Computed values

At the DFT-LDA level, Mo3Ag [P2/m] (under uniaxial strain of +1.5% in the [100] direction) shows a near-Fermi-level density of states (DOS, window half-width ≈ 0.2 eV) of 0.737 states/eV per atom, a strain energy of 1.485 meV per atom and a stress along the uniaxial loading direction (positive for tension) of 1.758 GPa.

At the DFT (PBEsol) level, shandite-type Ni3Pb2Se2 [R-3m] (+1.5% biaxial strain in the (10-10) plane) shows a near-Fermi-level density of states (DOS, window half-width ≈ 0.2 eV) of 0.551 states/eV per atom, a strain energy of 2.246 meV per atom and an average of the two in-plane principal stresses (tension taken as positive) of 1.340 GPa.

At the SCAN level, ScBP2 [C2/m] shows a near-Fermi-level density of states (DOS, window half-width ≈ 0.2 eV) of 0.265 states/eV per atom.

At the DFT (PBE) level, Ta [Im-3m] (at 5 GPa) shows a near-Fermi-level density of states (DOS, window half-width ≈ 0.2 eV) of 1.312 states/eV per atom, an average v_F of 6.078 10⁵ m/s, a polarization-averaged intraband plasma energy of 8.998 eV and a direction-averaged ρλ of 4.163 10⁻¹⁶ Ω m². In experiments on Ta (Im-3m) at ambient pressure, the plasma energy is 7.2 eV (295 K, Drude fit).

According to r2SCAN meta-GGA, ZrMoN2 [P-3m1] (remark: doubtful) has a near-Fermi-level density of states (DOS, window half-width ≈ 0.2 eV) of 0.311 states/eV per atom.

At the DFT-LDA level, PbSnBi2 [R3m] shows a near-Fermi-level density of states (DOS, window half-width ≈ 0.2 eV) of 0.530 states/eV per atom and an average v_F of 10.01 10⁵ m/s.

At the DFT (PBE) level, Cu3AsSe4 [I-42m] (under uniaxial strain of -1.5% in the [100] direction) shows a near-Fermi-level density of states (DOS, window half-width ≈ 0.2 eV) of 0.386 states/eV per atom, a strain energy of 0.679 meV per atom and a stress along the uniaxial loading direction (positive for tension) of -0.621 GPa.

According to rev-vdW-DF2, Hf3V2N5 [R-3m] has a near-Fermi-level density of states (DOS, window half-width ≈ 0.2 eV) of 0.478 states/eV per atom.

According to PBE+D3(BJ), LaAl2Ga2 [P-3m1] has a near-Fermi-level density of states (DOS, window half-width ≈ 0.2 eV) of 0.455 states/eV per atom.

According to DFT (PBE), NbMoRuCo [Pmmm] (-0.5% isotropic strain within the (100) plane) has a near-Fermi-level density of states (DOS, window half-width ≈ 0.2 eV) of 1.078 states/eV per atom and an average v_F of 4.502 10⁵ m/s.

According to DFT (PBEsol), Al3P2As [P-3m1] (+1% isotropic strain within the (0001) plane) has a near-Fermi-level density of states (DOS, window half-width ≈ 0.2 eV) of 0.314 states/eV per atom, a strain energy of 1.674 meV per atom and an average of the two in-plane principal stresses (tension taken as positive) of 1.529 GPa.

At the DFT (PBE) level, Ti5Te4 [I4/m] shows a near-Fermi-level density of states (DOS, window half-width ≈ 0.2 eV) of 0.781 states/eV per atom.

At the r2SCAN meta-GGA level, Fe5CoPtNi [P4/mmm] (under uniaxial strain of +1.6% in the [010] direction) shows a near-Fermi-level density of states (DOS, window half-width ≈ 0.2 eV) of 0.811 states/eV per atom, a spin polarization near E_F of -64.14 % and a largest atomic spin magnetic moment of 3.009 μ_B.

According to DFT (PBE), SmSbTe [P4/nmm] (on the lattice of LaSbTe) (remark: doubtful) has a near-Fermi-level density of states (DOS, window half-width ≈ 0.2 eV) of 2.506 states/eV per atom.

According to DFT (PBEsol), cobaltous sulfide [P63/mmc] (pressure: 2 GPa) has a near-Fermi-level density of states (DOS, window half-width ≈ 0.2 eV) of 0.778 states/eV per atom.

According to DFT (PBE), RuCuAl4 [P4/mmm] (remark: doubtful: the k-mesh, or the interpolation on it, may be too coarse) has a near-Fermi-level density of states (DOS, window half-width ≈ 0.2 eV) of 0.349 states/eV per atom.